Calculated properties

Task: estimate the HSE06 result for BaZrP2O8 (P-3m1).
Answer: theoretical smallest direct gap 5.851 eV

Q: What does RS-DDH give for NaZnAs (P4/nmm)?
A: The theoretical smallest direct gap is 0.981 eV.

Q: What does DD-r2SCANH give for Sr3OSe2 (P-3m1)?
A: The theoretical smallest direct gap is 4.119 eV.

Task: estimate the DD-RSH-CAM result for LuCuO2 (P63/mmc) (ε_biax = -1.5% in the (10-10) plane).
Answer: theoretical smallest direct gap 5.171 eV

Q: What does AM05 give for Be3Zn2Te5 (R3m)?
A: The theoretical smallest direct gap is 2.094 eV.

Q: What does HSE06 give for SnPbAuI7 (P1)?
A: The theoretical smallest direct gap is 1.433 eV.

Q: What does PBE0-1/3 give for SnGe3SeTe3 (R3m)?
A: The theoretical smallest direct gap is 1.288 eV.

Task: estimate the HSE06 result for In4GaPAs4 (Imm2).
Answer: theoretical smallest direct gap 0.596 eV and hole mass (harmonic mean over directions) 0.096 m_e

Task: estimate the HISS result for Al3GaC2O2 (Fmm2).
Answer: theoretical smallest direct gap 2.912 eV

Task: estimate the HSE06 result for wurtzite BeTe (ε_biax = -0.75% in the (11-20) plane).
Answer: theoretical smallest direct gap 3.510 eV, energy relative to the unstrained cell 1.166 meV/atom and mean in-plane stress, positive in tension -1.086 GPa
Experimentally, unstrained BeTe (F-43m) has a smallest direct gap of 4.1 eV (298 K).

Q: What does r2SCANh give for Zn3Mg2STe4 (R3m)?
A: The theoretical smallest direct gap is 1.454 eV.

Q: What does SOGGA give for ScAl3N4 (Amm2)?
A: The theoretical smallest direct gap is 3.053 eV.

Q: What does vdW-DF-cx give for Mg2CdO3 (P-3m1) (ε_biax = -1.6% in the (10-10) plane)?
A: The theoretical smallest direct gap is 2.345 eV.

Q: What does HSEsol give for GeSi11 (P-4m2)?
A: The theoretical smallest direct gap is 1.156 eV.

Task: estimate the SOGGA result for Sr2TiGeO6 (Fm-3m).
Answer: theoretical smallest direct gap 2.789 eV

Task: estimate the LDA result for HfZrO4 (I-4m2) (-0.75% biaxial strain in the (001) plane).
Answer: theoretical smallest direct gap 4.272 eV

Q: What does HSE06+D3(BJ) give for Hf4SSe7 (P3m1)?
A: The theoretical smallest direct gap is 2.079 eV.

Q: What does CAM-B3LYP give for RbScO2 (P63/mmc) (+1% axial strain in the [1-100] direction)?
A: The theoretical smallest direct gap is 8.735 eV, the energy relative to the unstrained cell is 0.934 meV/atom and the uniaxial stress, positive in tension is 2.027 GPa.

Task: estimate the DD-r2SCANH result for α-ZnP2 (P43212) (+1.5% shear strain between [001] and [100]).
Answer: theoretical smallest direct gap 2.358 eV
In experiments on unstrained ZnP2 (P41212), the smallest direct gap is 2.46 eV (optical spectra).

Task: estimate the WC result for K2PtS2 (Immm).
Answer: theoretical smallest direct gap 1.745 eV

Q: What does r2SCANh give for zircon-type YVO4?
A: The theoretical smallest direct gap is 4.204 eV.
When it is measured, the band gap is 3.7 eV (host lattice of activated phosphor).

Q: What does HSE06 give for Be4IrGa (F-43m)?
A: The theoretical smallest direct gap is 1.066 eV.

Task: estimate the HISS result for Bi2SiO5 (Cmc21) (ε_biax = -1.5% in the (100) plane).
Answer: theoretical smallest direct gap 4.817 eV

Task: estimate the HISS result for InGaAl2O6 (R-3) (+1% axial strain in the [0001] direction).
Answer: theoretical smallest direct gap 6.247 eV